DFT results

With LDA, we obtain for a (010)-oriented Ta$_{2}$O$_{5}$ surface [Cmmm] (film 19.5 angstroms in thickness) an E$_{vac}$ − E$_{VBM}$ of 5.9 eV.

With PBE, we obtain for the point defect V$_{\mathrm{Ge}}$ (q = 0) in scheelite-type HfGeO$_{4}$ (24-atom host supercell) a total magnetization of the cell of 4 μ_B and a maximum local spin moment of 0.594 μ_B.

Calculations on the (100) surface of TiSnO4 [I-4m2] (7.7 Å film) with HSE03 yield a computed E$_{g}$^dir of 4.354 eV.

Calculations on delafossite PdCoO$_{2}$ [R$\bar{3}$m] with LAK yield an electronic density of states near the Fermi level (within about 0.4 eV) of 0.179 states/eV per atom.

With LDA, we obtain for ordered LiTa$_{0.5}$Nb$_{0.5}$O$_{3}$ [R3] a hole conductivity effective mass (directional harmonic mean) of 1.725 m0.

With PBEsol, we obtain for marcasite-type RuAs$_{2}$ a lattice parameter along the a axis of 5.433 Å, a b-axis length of 6.171 Å and a lattice constant c of 2.966 Å. As measured, it has a = 5.428, b = 6.183, c = 2.969 Å (diffraction, on the paper's own axes).

With PET-OMat-S (machine-learned potential), we obtain for a (10$\bar{1}$0)-oriented TiCrC$_{2}$ surface [R$\bar{3}$m] (film 4.3 angstroms in thickness) a surface formation energy of 3.0 J m-2.

Calculations on a neutral P vacancy in In2GaPAs2 [P3m1] (24-atom cell) with PBE (remark: doubtful) yield a total magnetization of the cell of 0.311 μ_B and a maximum local spin moment of 0.027 μ_B.

With MACE-MPA-0 (machine-learned potential), we obtain for Mg2HfGeO6 [Cm] (remark: doubtful: it relaxed to a cell whose proportions differ from the given one's by over 8%) a shear sound speed (polycrystalline) of 2.791 km s⁻¹ and a Debye temperature derived from elastic moduli of 408.6 K.

With r2SCAN, we obtain for TaWAl$_{10}$ [P312] (remark: doubtful) an electronic density of states near the Fermi level (within about 0.4 eV) of 0.259 states/eV per atom.

Calculations on WMo$_{6}$ [C2/m] with PET-OMAD-S (machine-learned potential) yield a lowest zone-center optical phonon frequency (negative if imaginary) of 151.7 cm^-1.

Calculations on PbAl$_{2}$O$_{4}$ [Ama2] with PBEsol yield a volume per atom of 14 Å³/atom. Measurements on it find a volume of 14.14 Å³/atom (diffraction).

Calculations on the point defect V$_{\mathrm{N}}$ (q = 0) (site 3 of 4) in Ti$_{2}$NbN$_{3}$ [P$\bar{1}$] (24-atom host supercell) with LDA yield an electronic density of states near the Fermi level (within about 0.4 eV) of 0.428 states/eV per atom.

Calculations on a (110)-oriented alpha-CuInSe$_{2}$ surface (film 6.1 angstroms in thickness) with PBE yield a computed electronic band gap of 0.7 eV. In experiments on bulk CuInSe2 (chalcopyrite, I-42d), the band gap is 1.01 eV (quoted experimental gap-composition relation).

With LDA, we obtain for a neutral I vacancy in Y2GeI2 [R-3m] (35-atom cell, from the pure elements) (remark: doubtful: it includes the strain energy of another functional's geometry) a defect formation energy of 3.3 eV.

With PBEsol, we obtain for the point defect Nb$_{\mathrm{Ti}}$ (site 2 of 2) in ordered Hf$_{0.25}$Ti$_{0.75}$O$_{2}$ [P$\bar{4}$m2] (16.7% Nb substitution) (remark: doubtful) a total magnetization of the cell of 0.126 μ_B and a maximum local spin moment of 0.036 μ_B.

Calculations on the (10-10) surface of Al5InN6 [P31m] (14.4 Å film) with PBE yield an EA of 3.6 eV.

Calculations on the point defect Bi$_{\mathrm{Fe}}$ (q = 0) in BiFeO$_{2}$S [P4mm] (30-atom host supercell) with PBE yield a computed occupied-unoccupied gap of 0.083 eV.

Calculations on the point defect V$_{\mathrm{N}}$ (q = 0) (next to 3 Ga and 1 In) in ordered In$_{0.2}$Ga$_{0.4}$Al$_{0.4}$N [Cm] (30-atom host supercell) with WC yield a maximum local spin moment of 0.073 μ_B.

With r2SCAN, we obtain for a two-dimensional crystal of LiSbO$_{2}$ [P4mm] (1L) a hole conductivity effective mass (directional harmonic mean) of 0.726 m0.

With PBE, we obtain for a two-dimensional crystal of HfSe$_{2}$ a computed electronic band gap of 0.6 eV.

Calculations on ordered Zr$_{0.25}$Ti$_{1.75}$N [Amm2] with PET-OMAD-S (machine-learned potential) yield a ΔE$_{f}$ of -1.5 eV per atom.

Calculations on a (110)-oriented Ru$_{2}$Cu$_{3}$Al$_{5}$ surface [C2/m] (film 7.9 angstroms in thickness) with BLYP (remark: doubtful: it includes the strain energy of another functional's geometry) yield a surface formation energy of 1.2 J m-2.

Calculations on FeTaN$_{2}$ [P$\bar{6}$m2] with PBE yield a lattice parameter along the a axis of 2.942 Å, a lattice constant c of 5.488 Å, a crystal density of 10.69 g/cm3, an average nearest-neighbor distance of 2.173 Å and a minimum interatomic distance of 2.162 Å.